Computed values

compound; symmetry; system; functional; remark; energy of formation [eV per atom]; experiment
palladium antimonide (PdSb); No. 194; initial structure: wurtzite; r²SCAN; -; -0.16; -
Ru2IrNi; P3m1; -; r²SCAN; doubtful: it includes the strain energy of another functional's geometry; 0.04; -
In3Na5O4; P2; -; SevenNet-l3i5 (machine-learned potential); -; -1.04; -
B6N5As; No. 155; -; LDA; doubtful: it includes the strain energy of another functional's geometry; -0.89; -
YGaPb; No. 189; -; AM05; doubtful: it includes the strain energy of another functional's geometry; -0.41; -
RbLaHf2S6; No. 123; -; SCAN; doubtful: it includes the strain energy of another functional's geometry; -1.87; -
ScGaAlN3; Imm2; -; BLYP; doubtful: it includes the strain energy of another functional's geometry; -0.95; -
AgNiPdSn; No. 156; -; PBE; -; 0.13; -
rock-salt cesium bromide; -; -; r2SCAN+D3(BJ); -; -2.18; CsBr (Pm-3m): formation enthalpy -405.8 kJ/mol, or -2.103 eV/atom (298.15 K, evaluated thermochemical data)
Mg2TiB6; No. 65; -; PBEsol; -; -0.42; -
CdGe2HfO5; No. 156; -; LDA; doubtful: it includes the strain energy of another functional's geometry; -1.83; -
Al6N5As; No. 156; -; PBE; -; -1.10; -
Ca4Cu2PbBi; R-3m; -; PET-OMAD-S (machine-learned potential); -; -0.40; -
MgCd2ZnO4; No. 6; -; SevenNet-0 (machine-learned potential); -; -1.53; -
Fe7Si4; No. 187; -; PBE; -; -0.27; -
SnGeSb4Te8; Cm; -; LDA; doubtful: it includes the strain energy of another functional's geometry; 0.00; -
TiTaSi2; No. 25; -; PET-MAD-S 1.6 (machine-learned potential); -; -0.38; -
V2Pt3SSe9; No. 156; -; PBE+D3(BJ); -; -0.47; -
TiCoPt3Si10; No. 160; -; AM05; doubtful: it includes the strain energy of another functional's geometry; -0.47; -
Ni4FePt3; No. 139; -; r²SCAN; -; -0.17; -
BiRuO3; R3c; -; PBE; -; -0.90; -
Sc2ZrNbAg4; No. 25; -; PBEsol; -; -0.03; -
HfZrSi2O8; No. 35; -; PBE; -; -2.83; -
Co4NiPtCu2; P2/m; -; PET-OMat-S (machine-learned potential); -; 0.08; -